Simulation summary

[PBEsol] TiNb2MoC2 in Cm: volume = 13.1 Å³/atom
[PBEsol] Fe6PtAg in P4/mmm: formation energy = 0.16 eV/atom
[PBEsol] Pt3In3Ga2 in Pmm2: density = 11.45 g/cm³, mean distance to the nearest neighbour = 2.636 Å, lattice constant a = 3.573 Å, lattice constant b = 6.989 Å, lattice constant c = 6.209 Å, mean distance from the In site to its 12 nearest neighbours = 3.116 Å
[LDA] Li6S2HI in C2: computed smallest direct gap = 3.562 eV
[SevenNet-l3i5 (machine-learned potential)] YAlSe3 in Pm-3m, at 2.5 GPa (remark: without LO-TO splitting): highest zone-center phonon = 376 cm-1
[PBE0@PBE] BaSeO4 in F-43m: computed band gap = 6.11 eV
[PBE] ordered Ge0.5Sn0.5O2 in Cmmm: computed band gap = 0.70 eV
[MACE-MPA-0+D3(BJ) (machine-learned potential)] Sr2HfPbO6 in Fm-3m: shear modulus (Hill average) = 77.17 GPa, Young's modulus (Hill average) = 197.0 GPa, elastic constant C11 = 283.2 GPa, elastic constant C12 = 78.42 GPa, elastic constant C44 = 63.78 GPa, Poisson's ratio (Hill average) = 0.276
[HSE06@PBE] Ge2Si in I-4m2: computed band gap = 1.02 eV
[revPBE] CuAlSSe in Cc: computed band gap = 1.46 eV
[PBEsol] InGaAl4P6 in C222, +0.75% uniaxial strain along [010]: volume = 21.2 Å³/atom
[GLLB-SC] MgPb2Se2Te in Imm2: electron effective mass = 0.22 m_e
[PBEsol] Ag4SnSe2S2 in P-42_1m: volume = 22.4 Å³/atom
[PBE] ZrV3O8 in C2/m, -3% uniaxial strain along [010]: volume = 10.7 Å³/atom
[LDA] Hf2ZrS6, two-dimensional crystal: electron affinity = 5.52 eV
[LDA] HfSnS2Se2 in P2/m, +3% biaxial strain in the (100) plane: lowest optical phonon at the zone centre (negative if imaginary) = 44.00 cm⁻¹
[PBEsol] MgFeTi4O8 in F-43m: volume = 10.6 Å³/atom
[PBEsol] CaF2 in Pnnm (remark: without LO-TO splitting): highest zone-center phonon = 429 cm-1 [measured: CaF2 (fluorite, Fm-3m): highest zone-centre phonon 320 cm⁻¹ (Raman spectroscopy)]
[PET-OMAD-S (machine-learned potential)] TiWO5 in Amm2, +1.2% biaxial strain in the (010) plane: energy relative to the unstrained cell = 4.860 meV/atom, mean in-plane stress, positive in tension = 5.043 GPa
[MACE-MPA-0+D3(BJ) (machine-learned potential)] LaGaSc2O6 in R3: bulk modulus = 156 GPa
[LDA] Mo4SSe7 in Pm, -3% biaxial strain in the (001) plane: computed smallest direct gap = 1.043 eV
[WC] spinel manganese orthotitanate in Fd-3m (remark: not the ground state): computed band gap = 0.16 eV
[PBE] ordered InP0.5Sb0.5 in R3m, on the lattice of In2PAs: mean distance to the nearest neighbour = 2.568 Å, mean distance from the Sb site to its 4 nearest neighbours = 2.717 Å
[PBE+U] Li14MnFeO9 in P1: volume = 9.6 Å³/atom